DFT results

Q: What does HSE06@PBE give for a sheet of Ge4NBr4Cl (remark: doubtful)?
A: The E_vac − E_CBM is 3.2 eV.

Task: estimate the DFT-PBEsol result for CSi2O6 [C2].
Answer: CBM effective mass 0.54 m_0

Task: estimate the DFT-PBEsol result for GaB2N2As [P3m1, trigonal] (external pressure of 2.5 GPa).
Answer: volumetric change -1.294 %

Q: What does DFT-PBE give for BiTe [R-3m, rhombohedral] (remark: doubtful: it includes the strain energy of another functional's geometry)?
A: The relative energy E_rel (reference: P-3m1 structure) is 124.6 meV per atom.

Task: estimate the DFT (LDA) result for CoI2 [P-3m1, trigonal].
Answer: average volume per atom 24 Å^3/atom

Q: What does PET-MAD-S 1.6 (machine-learned potential) give for TcO3 [Pm-3m]?
A: The G_Hill is 127.3 GPa, the E_VRH is 321.8 GPa, the C11 is 569.0 GPa, the C12 is 56.61 GPa, the C44 is 76.40 GPa and the ν (Hill average) is 0.264.

Task: estimate the DFT-PBEsol result for PbSi2Ge3 [Cm].
Answer: density of electronic states g(E) within roughly 0.4 eV on either side of the Fermi level 0.102 states/eV per atom

Q: What does rVV10 give for HgGa3 [P63/mmc, hexagonal] (remark: doubtful)?
A: The density of electronic states g(E) within roughly 0.2 eV on either side of the Fermi level is 0.356 states/eV per atom.

Task: estimate the DFT (LDA) result for 8H-SiC [P63mc, hexagonal].
Answer: hole eff. mass (directional harmonic avg.) 0.642 m_0
In the lab, SiC (4H, P63mc) shows a hole mass of 1 m_e (300 K).

Q: What does PET-OMat-S (machine-learned potential) give for Ni3Cd3Se4 [Pm]?
A: The E_form is -0.2 eV/atom.

Q: What does GFN1-xTB (tight binding) give for GaAlAs2 [Pmc21]?
A: The G_Hill is 29.47 GPa and the E_VRH is 76.21 GPa.

Q: What does DFT-PBE give for ordered Mg0.5Zn0.5O [P3m1, trigonal] ([0001] axis strained uniaxially by -0.8%)?
A: The average transverse strain is 0.248 %.

Q: What does MACE-MPA-0+D3(BJ) (machine-learned potential) give for B2NP [P-6m2, hexagonal] (remark: doubtful: it relaxed to a cell whose proportions differ from the given one's by over 8%)?
A: The average volume per atom is 12 Å^3/atom.

Q: What does DFT-PBEsol give for Zr2GeSiO8 [I-4, tetragonal] ((001) biaxial strain, ε = -1%)?
A: The strain-induced change in total energy is 3.095 meV per atom and the average in-plane stress (tensile positive) is -4.939 GPa.

Task: estimate the MACE-MPA-0 (machine-learned potential) result for Na3SeS2 [P4/mmm].
Answer: E_form -0.6 eV/atom

Q: What does DFT-PBE give for tetragonal perovskite SrRuO3 [I4/mcm, tetragonal] ((100) biaxial strain, ε = -1.6%)?
A: The average volume per atom is 12 Å^3/atom.
Measurements on unstrained SrRuO3 (Pnma) find a volume of 12.08 Å³/atom (diffraction).

Task: estimate the PBE0@PBE result for RbAgBrI [R3m, rhombohedral].
Answer: computed minimum vertical band gap 4.060 eV

Q: What does DFT (LDA) give for MgZnAl4O8 [F-43m, cubic] (external pressure of 20 GPa)?
A: The CBM effective mass is 0.40 m_0.

Task: estimate the DFT-PBEsol result for ordered AlP0.25As0.75 [Amm2, orthorhombic] ((001) biaxial strain, ε = -0.8%).
Answer: average volume per atom 22 Å^3/atom

Task: estimate the r²SCAN+D3(BJ) result for SnMoO5 [Amm2] (at 10 GPa).
Answer: average volume per atom 13 Å^3/atom

Q: What does rev-vdW-DF2 give for WMoSTe3 [Imm2, orthorhombic] (-3% biaxial strain parallel to (010), zero out-of-plane strain)?
A: The average in-plane stress (tensile positive) is -6.052 GPa.

Task: estimate the r²SCAN+D3(BJ) result for Pb5GeSi2 [Cm, monoclinic] (remark: doubtful: it includes the strain energy of another functional's geometry).
Answer: E_form 0.3 eV/atom

Q: What does RPBE+D3 give for Ga2AlBN2As2 [P3m1]?
A: The average volume per atom is 15 Å^3/atom.

Task: estimate the DFT (LDA) result for ordered NaI0.5Br0.5 [P4/mmm, tetragonal].
Answer: computed minimum vertical band gap 3.483 eV